Calculated properties

Crystal	Space group	Case	experiment	Theory	Remark	Atomic volume [A^3/atom]
CsNa2P	Pmmn	-	-	DFT (r2SCAN)	-	32
Cu4Al3	R3, rhombohedral	-	-	PET-MAD-S 1.6 (machine-learned potential)	-	13
ScIn2Al2N5	R3m, rhombohedral	R3m ordering, 40% unlike pairs	-	PET-OMat-S (machine-learned potential)	-	14
SnSe	P63/mmc	-	SnSe (Fm-3m): volume = 27.27 Å³/atom (diffraction)	r²SCAN-L	-	28
Ta3MoN2	P3m1, trigonal	biaxial ε∥ = +3%, (0001) plane	-	PET-MAD-S 1.6 (machine-learned potential)	-	13
MgCdZn4Se6	P3m1, trigonal	-1.5% uniaxial deformation along [1-100]	-	DFT (PBEsol)	-	24
BiSbOS2	Cmc21	-	-	DFT (PBEsol)	-	21
tungsten disulfide (WS2)	Pa-3, cubic	-	WS2 (R3m): volume = 17.74 Å³/atom (diffraction)	r²SCAN+rVV10	-	17
L10 NiPt	-	biaxial ε∥ = +1.2%, (100) plane	-	DFT (LDA)	doubtful	13
MgCdPbHgSe4	I-4, tetragonal	at 6 GPa	-	vdW-DF2	-	30
Ba2SrCaSe3S	C2/m, monoclinic	C2/m ordering, 50% unlike pairs	-	hybrid DFT (HSE06)	-	32
SnGeSi6	C2, monoclinic	C2 configuration	-	DFT (PBEsol)	-	22
pyrochlore Bi2Sn2O7	Fd-3m	-	-	DFT (PBEsol)	-	14
Fe6ZnGe	P4/mmm, tetragonal	-	-	PET-OMat-S (machine-learned potential)	-	12
Sn3Si	Imm2, orthorhombic	at 1.5 GPa	-	DFT (r2SCAN)	-	30
BiCrCl6	C2, monoclinic	-	-	r²SCAN+rVV10	-	27
KCN	R3m	-	-	DFT (PBEsol)	-	19
C2H8IN	C2/m, monoclinic	at 4.5 GPa	-	rVV10	-	9
strontium peroxide (SrO2)	I4/mmm, tetragonal	-1% uniaxial deformation along [100]	unstrained SrO2 (I4/mmm): volume = 13.76 Å³/atom (diffraction)	DFT (r2SCAN)	-	14
α-CO	P213	-	-	r²SCAN+rVV10	-	19
Pb2CdSnTe4	R3m, rhombohedral	at 2 GPa	-	DFT (PBEsol)	-	30
C4H5NO3	P212121, orthorhombic	at 2 GPa	C4H5NO3 (P212121) at ambient pressure: volume = 9.60 Å³/atom (295 K, diffraction)	HSE06+D3	-	8
Pb2H3Br	P-3m1, trigonal	-	-	PET-OMat-S (machine-learned potential)	-	18
TiFeSi2	Fm-3m, cubic	-	TiFeSi2 (Pbam): volume = 13.05 Å³/atom (diffraction)	PET-OMat-S (machine-learned potential)	-	13
barium nickel niobate (Ba3NiNb2O9)	P-3m1, trigonal	-1.5% uniaxial deformation along [11-20]	-	DFT (PBEsol)	-	13
HfPdCo	I4mm	-	-	DFT (r2SCAN)	-	16
CoNiZnO4	Imma, orthorhombic	-	-	DFT (r2SCAN)	-	10
C28H30O2S2	P-1, triclinic	at 4 GPa	C28H30O2S2 (P-1) at ambient pressure: volume = 9.95 Å³/atom (293 K, diffraction)	r²SCAN+D3(BJ)	doubtful: the cell isn't fully relaxed	8
Ca2Ni4AgAs3	P-4m2, tetragonal	-	-	hybrid DFT (HSE06)	-	16
MgCo6GaC2	Fm-3m, cubic	non-spin-polarized	-	DFT (r2SCAN)	-	10
kyanite (Al2SiO5)	-	-1.6% uniaxial deformation along [100]	unstrained Al2SiO5 (P-1): volume = 9.17 Å³/atom (298 K, diffraction)	DFT (PBEsol)	-	9
Y2Co4In3	P-3m1, trigonal	-	-	PET-OMat-S (machine-learned potential)	-	18